First-principles data

MACE-MPA-0 (machine-learned potential) gives MgSiO3 (R3c) a lowest optical phonon frequency at Γ (imaginary shown as negative) of 260.3 cm⁻¹. DFT (PBEsol) gives InAl2As3 (C222, #21) (uniaxial strain ε = -0.8% along [010]) a maximum distance from Al to its first-shell neighbors of 2.481 Å and a mean transverse strain ε_trans of 0.279 %. PET-OMAD-S+D3(BJ) (machine-learned potential) predicts that NaSrIn3P4 (P-43m, #215) has a bulk modulus of 53 GPa. PET-OMAD-S (machine-learned potential) predicts that SnGeC14 (P-4m2, #115) has a V/N of 7.5 Å³/atom. DFT (PBEsol) predicts that Co2Au (I4/mmm) has a net magnetization of 1.15 μ_B/atom. MACE-MPA-0 (machine-learned potential) gives Ba2FeTaO6 (P4/mmm, #123) (uniaxial strain ε = -1.2% along [100]) (remark: not the ground state) a V/N of 13.9 Å³/atom. DFT (PBEsol) gives ZnAl2 (P-3m1, #164) a V/N of 15.6 Å³/atom. DFT (r2SCAN) gives Ga4B2N3As3 (Cm, #8) (with the lattice vectors of Ga4B2N3Sb3) a N(E) within ~0.4 eV of EF of 0.220 states/eV per atom. AM05 predicts that PbZnTe2 (I4/mcm, #140) (under 3 GPa pressure) has a V/N of 26.3 Å³/atom. DFT (PBE) predicts that AgCuSnBi (Pmm2, #25) has a N(E) within ~0.2 eV of EF of 0.423 states/eV per atom. In experiments on Si0.5Ge0.5 (diamond-type random alloy, Fd-3m), the highest zone-centre phonon is 490 cm⁻¹ (film, 300 K, Raman scattering). PBE+D3 predicts that SiGe (R-3m) (remark: without LO-TO splitting) has a highest Γ-point phonon frequency of 466 cm⁻¹. In the lab, unstrained LiF (NaCl structure, Fm-3m) shows a band gap of 13.6 eV. PBEsol+D3 gives LiF (Fm-3m, #225) (ε = +1% along [001], all other strain components zero) a calculated lowest direct band-gap energy E_dir of 9.125 eV.